chalcopyrite SnCdP2 in No. 122 was studied in HSE06+D3, where its calculated direct gap Eg^dir equals 1.37 eV. In the lab, it shows a band gap of 1.17 eV (chalcopyrite, 298 K, direct).

Within B3LYP, wurtzite-stannite CdLi2GeS4 (at the r2SCAN geometry) is found to have a calculated direct gap Eg^dir of 3.75 eV. As measured, CdLi2GeS4 (Pmn21) has a band gap of 3.15 eV.

Within LAK, magnetoplumbite (Fe12PbO19) is found to have a calculated direct gap Eg^dir of 1.72 eV.

Within HSE06, Gd4GaSbS9 in Aea2 (on the r2SCAN structure) is found to have a calculated direct gap Eg^dir of 3.18 eV. Experimentally, it has a band gap of 2.41 eV (orthorhombic).